Calculated properties

Pt3Zn3AlSn (#38) / LAK (remark: doubtful: it includes the strain energy of another functional's geometry) / enthalpy of formation -0.4 eV/atom
ordered Ba0.5Sr0.5ZrO3 (#225) / DFT-PBEsol / mean atomic volume 14 Å^3/atom
Al3GaO6 (R3), at 4 GPa / DFT (LDA) / mean atomic volume 9 Å^3/atom
ordered Ta0.25Nb0.75P (#25), -1.2% biaxial strain in the (010) plane / DFT-r2SCAN / energy difference ΔE with respect to the unstrained lattice 5.137 meV atom⁻¹ / mean in-plane stress σ∥ (positive = tensile) -4.224 GPa
MgZn5STe5 (P3m1) / HSEsol / theoretical minimum direct band gap 1.444 eV
antifluorite diberyllium carbide, +1.5% uniaxial strain along [110] / GW (G0W0 from PBE) / theoretical band-gap energy 1.8 eV
Sn2GeSe6 (P-31m), +2.4% biaxial strain in the (0001) plane / DFT (LDA) (remark: without LO-TO splitting) / highest phonon wavenumber at q = 0 (without LO–TO splitting) 242 1/cm
LiVF4 (#109), +3.6% biaxial strain in the (100) plane / DFT-PBEsol / net magnetic moment μ 0.3 μ_B/atom
TiVO4 (R-3m) / CHGNet 0.3.0 (machine-learned potential) / mean atomic volume 9 Å^3/atom
Mg14CdSb (#187) / optB88-vdW / mean density of states in a window of roughly ±0.4 eV centred on EF 0.397 states/eV per atom
RuCoSi4 (#166) / DFT (LDA) / mean density of states in a window of roughly ±0.2 eV centred on EF 0.354 states/eV per atom
TiGe2O6 (#5), +3% uniaxial strain along [001] / DFT-PBEsol / a 9.464 angstrom / b lattice parameter 4.970 angstrom / cell parameter along the c axis 5.953 angstrom / crystallographic density Dx 3.430 g cm⁻³ / mean nearest-neighbour (NN) spacing 1.755 angstrom / shortest center-to-vertex distance in the Ge coordination polyhedron 1.741 angstrom
ScCu2GaO4 (#164) / r2SCAN0 / theoretical band-gap energy 3.5 eV
Ga4Sn3Pb (#121) / DFT-PBEsol (remark: without LO-TO splitting) / highest phonon wavenumber at q = 0 (without LO–TO splitting) 168 1/cm
ZrTiO4 (P-4m2) / rSCAN (remark: doubtful) / conduction-band effective mass 1.16 m₀
SnPbSi14 (#111), on the lattice of SnGeSi14 / TPSS / theoretical band-gap energy 0.0 eV
lead metastannate (PbSnO3) (#99), at 4 GPa / DFT-PBEsol / crystallographic density Dx 9.324 g cm⁻³ / mean nearest-neighbour (NN) spacing 2.122 angstrom / shortest Pb nearest-neighbor distance 2.568 angstrom [experiment: PbSnO3 (phase not stated) at ambient pressure: density = 8.1 g/cm³]
ordered ZnS0.5Se0.5 (#115) / DFT-PBEsol / mean atomic volume 21 Å^3/atom
TiCrS4 (#187) / DFT-HSE06 (remark: doubtful) / theoretical band-gap energy 0.3 eV
BaSnNb2O6 (#123) / DFT-PBEsol / mean density of states in a window of roughly ±0.2 eV centred on EF 0.308 states/eV per atom
α-bismuth sesquioxide, -3% biaxial strain in the (010) plane / AM05 / orientationally averaged effective hole mass (harmonic average) 1.198 m₀
CoPt3Si8 (#65), +3% uniaxial strain along [001] / TPSS / mean density of states in a window of roughly ±0.4 eV centred on EF 0.203 states/eV per atom
InBN2 (P3m1) / PW91 / theoretical band-gap energy 0.8 eV
V6CN5 (#10) / DFT-PBEsol / mean atomic volume 8 Å^3/atom
fluorite-type CoSi2 (Fm-3m), -2% biaxial strain in the (001) plane / vdW-DF / mean density of states in a window of roughly ±0.2 eV centred on EF 0.379 states/eV per atom / average vF 6.889 10⁵ m/s / energy difference ΔE with respect to the unstrained lattice 5.633 meV atom⁻¹ / mean in-plane stress σ∥ (positive = tensile) -3.360 GPa
Cd4SSe2Te (P3m1) / DFT-PBEsol / bulk modulus 50 GPa
TiTaSi4 (#22) / optB86b-vdW / mean density of states in a window of roughly ±0.2 eV centred on EF 0.261 states/eV per atom
ordered Hf0.5Zr0.25Ti0.25N (#10), -1% biaxial strain in the (001) plane / PET-OMat-S (machine-learned potential) / energy difference ΔE with respect to the unstrained lattice 2.931 meV atom⁻¹ / mean in-plane stress σ∥ (positive = tensile) -4.183 GPa
ordered Sn3.5Ge1.5Pb (#156) / HSEsol / theoretical band-gap energy 0.0 eV
rock-salt RbH (Fm-3m), +0.75% biaxial strain in the (001) plane / DFT-r2SCAN (remark: doubtful: the differences between the cells may be largely numerical noise or rounding) / conduction-band effective mass 0.48 m₀
diamond-structure elemental lead / DFT-PBEsol / elastic stiffness coefficient c44 13.40 GPa / isotropic Poisson ratio (VRH) 0.369 / longitudinal sound speed in the polycrystalline material 2.257 km/s / aggregate shear-wave velocity VS 1.030 km/s / Debye temperature from elastic wave velocities 100.1 K [experiment: Pb (Fm-3m): Poisson's ratio = 0.43 (298 K), longitudinal speed of sound = 2.2 km/s (approximate), transverse speed of sound = 700 m/s (293 K); Pb (phase not stated): Debye temperature = 88 K (14 to 573 K, calorimetric, fit over the temperature range)]
ordered ZnS0.4Se0.6 (#119), +1.5% biaxial strain in the (100) plane / DFT-PBE / theoretical minimum direct band gap 1.225 eV [experiment: ZnS0.4Se0.6 (alloy, F-43m): band gap = 2.83 eV (film, optical transmittance)]